First-principles data

[DFT-HSE06] ZnCl2 (I41/amd): computed minimum direct band gap = 5.35 eV
[DFT-r2SCAN] CsBiS2 (P2_1/c, No. 14): computed band-gap energy = 2.17 eV [measured: band gap = 1.43 eV (β, CsSbS2 type)]
[DFT-r2SCAN] LiNbN2 (P3m1, No. 156): magnetic moment = 0.00 μB/atom
[r2SCAN+U+rVV10 fit to orders, Monte Carlo] Mn2OI2 (I4/mmm), transition: Néel: Néel temperature TN from a fit to the energies of magnetic orderings = 201 K
[r2SCAN+rVV10] LaAlCrS4 (I4/mcm, No. 140): theoretical density = 3.55 g cm⁻³, formation energy with respect to competing phases = 47 meV atom⁻¹, atomization energy per atom = 5.03 eV/atom
[DFT-r2SCAN] Fe6IrGe (R-3m, No. 166): theoretical density = 9.95 g cm⁻³, formation energy with respect to competing phases = 20 meV atom⁻¹, atomization energy per atom = 4.97 eV/atom, N(EF) = 0.52 per eV per atom
[r2SCAN+U] LiMn2VO6 (R3, No. 146): computed minimum direct band gap = 0.43 eV
[DFT-r2SCAN] Na2WTcO6 (P-1, No. 2): magnetic moment = 0.00 μB/atom
[DFT-HSE06] ClF3 (chlorine trifluoride) (P1, No. 1): computed band-gap energy = 4.73 eV
[r2SCAN+rVV10] NaCrF3 (C2/c, No. 15): formation energy per atom = -2.80 eV/atom
[DFT-HSE06] Cs2MnGeF6 (Amm2, No. 38): computed minimum direct band gap = 5.06 eV
[DFT-r2SCAN] Ca2MgWO6 (calcium magnesium tungstate) (R3, No. 146): average volume per atom = 11.7 Å3/atom [measured: Ca2MgWO6 (P21/c): volume = 11.60 Å³/atom (293 K, diffraction)]
[DFT-r2SCAN] Cu2CrOsO6 (R3, No. 146): formation energy per atom = -1.20 eV/atom
[DFT-HSE06] ZnW2O6 (P4_2/mnm, No. 136): computed minimum direct band gap = 2.26 eV
[HSEsol] ordered K1.25Na0.75S (Pm, No. 6): average volume per atom = 25.7 Å3/atom
[DFT-r2SCAN] FeNi4P (Cmcm): magnetic moment = 0.63 μB/atom
[DFT-r2SCAN] Nb2Ir2GaAs (I-42d): average volume per atom = 17.9 Å3/atom
[DFT-HSE06] MgCdO2 (P4/mmm): computed minimum direct band gap = 3.67 eV
[DFT-HSE06] SrMgO2 (P4/nmm, No. 129): formation energy per atom = -2.67 eV/atom
[r2SCAN+rVV10] TiMn4Cu2Sn (Amm2, No. 38): maximum local moment m_max = 3.64 μ_B, μ_0M_s = 1.26 T, Fermi-level spin polarization magnitude = 25 %
[DFT-PBE] LiCrF4 (I4_1md, No. 109): theoretical density = 3.42 g cm⁻³, formation energy with respect to competing phases = -1 meV atom⁻¹, atomization energy per atom = 4.49 eV/atom
[r2SCAN+U+rVV10] Rb2NiMnCl6 (P4/mmm, No. 123): formation energy per atom = -1.73 eV/atom
[DFT-r2SCAN] D024 HfPd3 (P6_3/mmc, No. 194): magnetic moment = 0.00 μB/atom
[DFT-r2SCAN] La5Ni2Sn (I4/mcm, No. 140): average volume per atom = 28.4 Å3/atom